Calculations on Ba2HfGeO6 (P4/mmm) with LDA yield a volume of 12.8 Å³/atom.
Calculations on C2N2S2Se (Pnma) (+2.4% biaxial strain parallel to (001)) with r²SCAN+D3(BJ) yield a calculated smallest direct gap of 2.520 eV.
Calculations on BeHg4S5 (R3m) with r²SCAN (remark: doubtful: the gap is so narrow that the bands may be inverted) yield a mean electron effective mass of 0.04 m_e.
With PBEsol+DMFT, we obtain for Ca2RuCuO6 (R3) (on the lattice of Ca2RuAgO6) a largest lasting moment of a d shell in the paramagnet of 1.353 μB and a largest instantaneous moment of a d shell of 2.064 μB.
With rev-vdW-DF2, we obtain for ReMoSe4 (Cmm2) a density of states within about 0.2 eV of the Fermi level of 0.444 states/eV per atom.
Calculations on ordered Ta1.5Nb0.5Mo (I4/mmm) (-0.5% biaxial strain parallel to (001)) with MACE-MPA-0 (machine-learned potential) yield an energy relative to the unstrained cell of 1.139 meV/atom and a mean in-plane stress, positive in tension of -2.132 GPa.
With r²SCAN, we obtain for CuHg2AlTe4 (Pmn21) (-1% uniaxial deformation along [100]) an onset of strong absorption (10 per μm) of 1.839 eV, a reflectance at 589 nm of 38.72 %, a refractive index at 589 nm of 3.938, an extinction coefficient at 589 nm of 1.149, a refractive index at 193 nm of 1.552 and an extinction coefficient at 193 nm of 2.095.
Calculations on Ti2HfVN4 (R3m) (+1.5% biaxial strain in the (0001) plane) with PBEsol yield a density of states within about 0.2 eV of the Fermi level of 0.498 states/eV per atom, an energy relative to the unstrained cell of 6.709 meV/atom and a mean in-plane stress, positive in tension of 7.561 GPa.
Calculations on ordered Pd2AgZn0.5Cd0.5 (P4/mmm) with HSE06 (remark: without LO-TO splitting) yield a highest zone-center phonon frequency of 204 cm-1.
Calculations on LuZn4 (I4/mmm) with HSE03 yield a density of states within about 0.2 eV of the Fermi level of 0.245 states/eV per atom.
Calculations on Zr2FeRh (Cmmm) with MACE-MPA-0 (machine-learned potential) yield a shear modulus (Hill average) of 43.38 GPa, a Young's modulus (Hill average) of 117.9 GPa, a Poisson's ratio (Hill average) of 0.359, a longitudinal speed of sound in a polycrystal of 4.874 km/s, a transverse speed of sound in a polycrystal of 2.283 km/s and an elastic Debye temperature of 297.5 K.
Calculations on Co3Ni (P-6m2) (+0.5% biaxial strain in the (0001) plane) with PET-OMat-S (machine-learned potential) yield an energy relative to the unstrained cell of 0.640 meV/atom and a mean in-plane stress, positive in tension of 1.878 GPa.
With PBEsol+DMFT, we obtain for C15 TaCo2 a largest lasting moment of a d shell in the paramagnet of 0.263 μB, a largest instantaneous moment of a d shell of 1.499 μB and a mass enhancement of the quasiparticles of 1.408.
Calculations on Li5RhO4 (C2/m) with MACE-MPA-0 (machine-learned potential) (remark: without LO-TO splitting) yield a highest zone-center phonon frequency of 537 cm-1.
With SCAN, we obtain for Ba2MnMoO6 (Fm-3m) (at p = 10 GPa) a density of states within about 0.2 eV of the Fermi level of 0.230 states/eV per atom, a spin polarisation near the Fermi level of 15.32 % and a largest spin moment on one atom of 4.294 μB. In experiments on Ba2MnMoO6 (Fm-3m) at ambient pressure, the ordered moment is 3.87 μB (for Mn, 1.5 K, neutron powder diffraction).
With HSE06+D3, we obtain for C22H24S2 (P-1) (at p = 3 GPa) a volume of 7.9 Å³/atom. In experiments on C22H24S2 (P-1) at ambient pressure, the volume is 9.79 Å³/atom (300 K, diffraction).
With optB88-vdW, we obtain for Si3C2Sn (P3m1) (at 8 GPa) a density of states within about 0.4 eV of the Fermi level of 0.117 states/eV per atom.
Calculations on Ti3TaC2N2 (R-3m) with PET-OMAD-S (machine-learned potential) yield a volume of 9.9 Å³/atom.
With PET-OMat-S (machine-learned potential), we obtain for Ba3As2Sb (P-62m) a volume of 39.5 Å³/atom.
With r²SCAN+rVV10, we obtain for Sc3Hf2TaCo6 (Cmmm) a formation energy of -0.37 eV/atom.
Calculations on BaNi4O7 (P63/m) with SevenNet-0 (machine-learned potential) (remark: without LO-TO splitting) yield a highest zone-center phonon frequency of 392 cm-1.
Calculations on Zr2TiRh3 (Immm) (+1.5% uniaxial deformation along [001]) with r²SCAN yield a longest distance from Ti to its first shell of neighbours of 2.679 Å and a mean transverse strain of -0.473 %.
With HSE06, we obtain for MoC (F-43m) a formation energy of 0.53 eV/atom. Measurements on MoC (phase not stated) find a formation enthalpy of -0.0434 eV/atom (298 K).
Calculations on ordered Zr0.75Ti0.25O2 (P-43m) with PBEsol yield a Poisson's ratio (Hill average) of 0.393, a longitudinal speed of sound in a polycrystal of 7.150 km/s, a transverse speed of sound in a polycrystal of 3.002 km/s and an elastic Debye temperature of 457.6 K.